DFT results

With GFN1-xTB (tight binding), we obtain for rhombohedral Ga<sub>3</sub>BP<sub>4</sub> in R3m (P = 10 GPa) a V/N of 18.1 Å³ per atom. With r2SCAN meta-GGA, we obtain for trigonal Cd<sub>4</sub>Zn<sub>2</sub>Se<sub>5</sub>Te in P3m1 (P = 1 GPa) a V/N of 27.3 Å³ per atom. With MACE-MPA-0 (machine-learned potential), we obtain for tetragonal TaNi<sub>6</sub>Al in P4/mmm a V/N of 11.8 Å³ per atom. With SevenNet-l3i5 (machine-learned potential), we obtain for cubic ZrIrLiAl in F-43m a V/N of 16.0 Å³ per atom. Calculations on Zr3TaNi2 in Fmm2 with SevenNet-0 (machine-learned potential) yield a V/N of 17.8 Å³ per atom. Calculations on h-BN in P6<sub>3</sub>/mmc with DFT-LDA yield a V/N of 8.7 Å³ per atom. Experiment gives it a volume of 9.04 Å³/atom (diffraction). Calculations on rhombohedral Y<sub>2</sub>ZnPd<sub>3</sub> in R-3m with MS1 yield a V/N of 18.4 Å³ per atom. With SG4, we obtain for V2Pd in C2/m a V/N of 13.5 Å³ per atom. Calculations on Ta2ZrWC3 in R3m with DFT (PBEsol) yield a V/N of 12.3 Å³ per atom. Calculations on tetragonal TiNiPd<sub>2</sub> in P4/mmm (P = 6 GPa) with HSE06 hybrid DFT yield a V/N of 13.2 Å³ per atom. Calculations on tetragonal ordered MgSn<sub>0.5</sub>Si<sub>0.5</sub>N<sub>2</sub> in I-42m (P = 4 GPa) with PET-OMat-S (machine-learned potential) yield a V/N of 12.1 Å³ per atom. Calculations on monoclinic ordered Ta<sub>0.5</sub>Nb<sub>0.5</sub>WC in Pm with SevenNet-0 (machine-learned potential) yield a V/N of 13.4 Å³ per atom. With DFT (PBEsol), we obtain for orthorhombic BaScCuTe<sub>3</sub> in Cmcm a V/N of 28.1 Å³ per atom. With non-SCC DFTB (tight binding), we obtain for rhombohedral Si<sub>5</sub>C<sub>3</sub> in R3m (ε_[0001] = -1%, uniaxial) (remark: doubtful: it relaxed to a cell whose proportions differ from the given one's by over 8%) a V/N of 14.8 Å³ per atom. Calculations on BaTaNbF6 in P312 with DFT-LDA yield a V/N of 14.1 Å³ per atom. With HSE06 hybrid DFT, we obtain for orthorhombic Ta<sub>2</sub>Ni in Fmmm a V/N of 15.4 Å³ per atom. In experiments on Ta2Ni (I4/mcm), the volume is 15.55 Å³/atom (diffraction). With AM05, we obtain for TiV2Ru in F-43m (at 9 GPa) a V/N of 13.0 Å³ per atom. With B3LYP, we obtain for wulfenite (PbMoO4) in I41/a (at 12 GPa) a V/N of 13.7 Å³ per atom. In the lab, PbMoO4 (I41/a) at ambient pressure shows a volume of 14.90 Å³/atom (diffraction). Calculations on rhombohedral ordered InAs<sub>0.4</sub>P<sub>0.6</sub> in R3m with GFN1-xTB (tight binding) yield a V/N of 27.1 Å³ per atom. With HSE06+D3(BJ), we obtain for trigonal MoReS<sub>3</sub>Te in P3m1 a V/N of 17.7 Å³ per atom. With PET-OMat-S (machine-learned potential), we obtain for cristobalite-like GeSe<sub>2</sub> in I-42d a V/N of 30.0 Å³ per atom. With DFT (PBEsol), we obtain for monoclinic Mg<sub>4</sub>NiRh in P2/m a V/N of 16.7 Å³ per atom. With r2SCAN meta-GGA, we obtain for LaInSe3 in Pnma a V/N of 26.9 Å³ per atom. Calculations on HfCu in Cmme with PET-MAD-S 1.6 (machine-learned potential) yield a V/N of 16.7 Å³ per atom.